formula; symmetry; case; functional; remark; result; experiment
hafnium diantimonide (HfSb2); P4/nmm; -; PBEsol; -; atomic volume 23.5 Å³/atom; HfSb2 (Pnnm): volume 24.00 Å³/atom (diffraction)
MnPd2Pt2Ni3; P4/nmm; 2 + 2 superlattice; vdW-DF2; doubtful: it includes the strain energy of another functional's geometry; formation energy from the elements 0.03 eV per atom; -
AlPd2Sn; P2_1/c; 2 + 2 superlattice; MACE-MPA-0 (machine-learned potential); -; atomic volume 17.8 Å³/atom; -
IrO3Sr; Cmcm; -; HSE06; -; calculated band gap 0.00 eV; IrO3Sr (Pnma): band gap 0 eV (a metal, no gap)
C2CdHgN4; R-3m; 1 + 1 superlattice; PET-MAD-S 1.6 (machine-learned potential); -; atomic volume 13.6 Å³/atom; -
AuGaNiPt; P4/mmm; 2 + 2 superlattice; PBEsol; -; incompressibility 195 GPa; -
SnAu; P6/mmm; 2 + 2 superlattice; r2SCAN; -; atomic volume 23.0 Å³/atom; SnAu (P63/mmc): volume 22.35 Å³/atom (diffraction)
CoIr2NiSc4; R-3m; 2 + 2 superlattice; r2SCAN; -; density of states N(E) averaged over approximately E_F ± 0.4 eV 0.485 states/eV per atom; -